Calculated properties

r²SCAN+rVV10 gives Fe2Pt5Zn (I4/mmm) (spins ferromagnetic) a total magnetic moment per atom of 0.92 μB per atom.
DFT-r2SCAN gives VNi5As (P4/mmm) a total magnetic moment per atom of 0.19 μB per atom.
HISS predicts that HfFe2Al (Fm-3m) (+1% uniaxial strain along [110]) has a total magnetic moment per atom of 0.25 μB per atom.
r²SCAN+SOC predicts that beta-manganese(II) pyrovanadate (C2/m, No. 12) ((001) plane strained biaxially by -0.8%) has a total magnetic moment per atom of 0.91 μB per atom.
DFT-PBEsol predicts that tetragonal CoGeRh2 (I4/mmm, No. 139) has a total magnetic moment per atom of 0.53 μB per atom.
DFT-r2SCAN predicts that Cs2LiMnCl6 (Fm-3m) has a total magnetic moment per atom of 0.40 μB per atom.
DFT-r2SCAN gives rhombohedral Bi2FeO6Ti (R-3, No. 148) ((0001) plane strained biaxially by +1.5%) a total magnetic moment per atom of 0.40 μB per atom.
DFT-HSE06 predicts that tetragonal MnPt (P4/mmm, No. 123) has a total magnetic moment per atom of 0.00 μB per atom.
DFT-HSE06 gives tetragonal CaCoP2Rh (I-4m2, No. 119) a total magnetic moment per atom of 0.28 μB per atom.
DFT-r2SCAN predicts that tetragonal Co5Mn4 (I4/mmm, No. 139) (+2.4% axial strain in the [100] direction) has a total magnetic moment per atom of 2.54 μB per atom.
DFT-PBEsol predicts that Fe2NiZnC (P4/mmm) (on the lattice of Fe2NiZnN) has a total magnetic moment per atom of 0.55 μB per atom.
DFT-r2SCAN predicts that monoclinic MnSn (C2/m, No. 12) has a total magnetic moment per atom of 1.74 μB per atom.
DFT-PBEsol predicts that rhombohedral MgNi9Y2 (R3m, No. 160) ((10-10) plane strained biaxially by +1.5%) has a total magnetic moment per atom of 0.13 μB per atom.
r²SCAN+SOC gives MnGe (Pm-3m) (on the lattice of MnSi) a total magnetic moment per atom of 0.41 μB per atom. As measured, unstrained MnGe (cubic B20 (FeSi type), P213) has a saturation moment per atom of 1 μB (ceramic, high-field magnetisation).
DFT-PBEsol predicts that Co5Ag3 (Pmm2) has a total magnetic moment per atom of 1.05 μB per atom.
DFT-PBEsol predicts that cubic AlCoNbNi (F-43m, No. 216) has a total magnetic moment per atom of 0.18 μB per atom.